Q: What does r2SCAN give for LaSc2AlN4 (P2/m)?
A: The atomic volume is 12.8 Å³ per atom.

Q: What does rev-vdW-DF2 give for CrPS4 (C2/m) (spins alternating (110) planes)?
A: The atomic volume is 19.8 Å³ per atom.
In the lab, CrPS4 (C2) shows a volume of 20.16 Å³/atom (diffraction).

Q: What does PBE+D3(BJ) give for CuBiH4 (Cmmm) (at 1 GPa)?
A: The maximum distance from H to its first-shell neighbors is 2.140 Å and the volumetric strain is -1.889 %.

Q: What does REBO (force field) give for a nanosheet of MoS2 (+4% biaxial strain in its plane) (remark: without LO-TO splitting)?
A: The ω_max(Γ) is 489 cm⁻¹.

Task: estimate the GFN1-xTB (tight binding) result for AlB3N4 (P-4m2) (+1.5% biaxial strain in the (110) plane).
Answer: hole effective mass mh* harmonically averaged over directions 1.432 mₑ, strain energy Es 5.368 meV atom⁻¹ and average in-plane normal stress (+ tensile, − compressive) 7.821 GPa

Q: What does revPBE give for CrNbO4 (Cmmm) (+2.25% uniaxial strain along [010], other dimensions held)?
A: The net spin moment is 0.50 μ_B/atom.

Task: estimate the SCAN result for HfZrO4 (P21/c).
Answer: calculated direct band gap 4.181 eV

Q: What does PBE give for Si2GeSn (R3m) (-0.5% uniaxial strain along [0001])?
A: The density of states N(E) averaged over approximately EF ± 0.2 eV is 0.056 states/eV per atom.

Task: estimate the MACE-MPA-0 (machine-learned potential) result for WGeSi (Fdd2).
Answer: ΔEf -0.07 eV/atom

Task: estimate the PBE result for CuGaSSe (Cc) (+2.4% biaxial strain in the (100) plane).
Answer: maximum distance from Se to its first-shell neighbors 2.507 Å and (100) out-of-plane strain -1.480 %

Q: What does LDA give for CoCuIn (P3m1)?
A: The ρ is 9.942 g cm⁻³, the average nearest-neighbor distance ⟨dNN⟩ is 2.535 Å, the length of lattice vector a is 4.194 Å, the c lattice constant is 5.204 Å and the mean Co-site bond distance (CN = 14) is 2.750 Å.

Q: What does PET-OMAD-S (machine-learned potential) give for AuAg2Cu2In7 (P2)?
A: The atomic volume is 20.0 Å³ per atom.

Q: What does PBE give for Ca3Mn2O7 (Cmcm)?
A: The atomic volume is 11.4 Å³ per atom.
Measurements on Ca3Mn2O7 (Cmcm) find a volume of 11.21 Å³/atom (diffraction).

Q: What does PBE give for TaMoRuCo (Pmmm)?
A: The ΔEf is -0.05 eV/atom.

Task: estimate the WC result for a nanosheet of CoCl2.
Answer: E_vac − E_CBM 6.09 eV

Q: What does HSE06@PBE give for Cd2Bi2S4IBr (Cm)?
A: The calculated E_gap is 2.52 eV.

Task: estimate the PBE result for Ta2W2C3N (Fmm2) (-4.5% biaxial strain in the (001) plane).
Answer: length of lattice vector a 5.477 Å, b lattice parameter 5.659 Å, c lattice constant 10.57 Å, ρ 15.80 g cm⁻³, average nearest-neighbor distance ⟨dNN⟩ 2.158 Å and shortest center-to-vertex distance in the N coordination polyhedron 2.168 Å

Task: estimate the HSE06@PBE result for Pt5S7Se3 (P3m1) (-1.6% uniaxial strain along [1-100]) (remark: doubtful: the k-points may have missed a band edge, or a crossing of bands).
Answer: calculated direct band gap 1.113 eV

Task: estimate the PBE result for Si5Ge3Sn2 (R3m).
Answer: length of lattice vector a 4.081 Å, c lattice constant 50.38 Å, ρ 4.085 g cm⁻³, average nearest-neighbor distance ⟨dNN⟩ 2.460 Å, shortest center-to-vertex distance in the Sn coordination polyhedron 2.581 Å and maximum distance from Sn to its first-shell neighbors 2.624 Å

Q: What does PBEsol give for TaNbN2 (Imm2) (+0.8% biaxial strain in the (001) plane)?
A: The maximum distance from Nb to its first-shell neighbors is 2.232 Å and the (001) out-of-plane strain is -0.466 %.

Task: estimate the PBE result for GeSi2O6 (C222).
Answer: length of lattice vector a 5.168 Å, b lattice parameter 9.104 Å, c lattice constant 5.698 Å, ρ 2.785 g cm⁻³, average nearest-neighbor distance ⟨dNN⟩ 1.637 Å and shortest center-to-vertex distance in the Si coordination polyhedron 1.621 Å

Q: What does r2SCAN give for Li2VO3 (Cc) (spins alternating (100) planes)?
A: The calculated E_gap is 0.71 eV.

Task: estimate the r2SCAN result for TiTaSi2 (Pmm2).
Answer: ΔEf -0.36 eV/atom

Task: estimate the PBEsol result for RuPt2NiSi4 (Pm).
Answer: ΔEf -0.68 eV/atom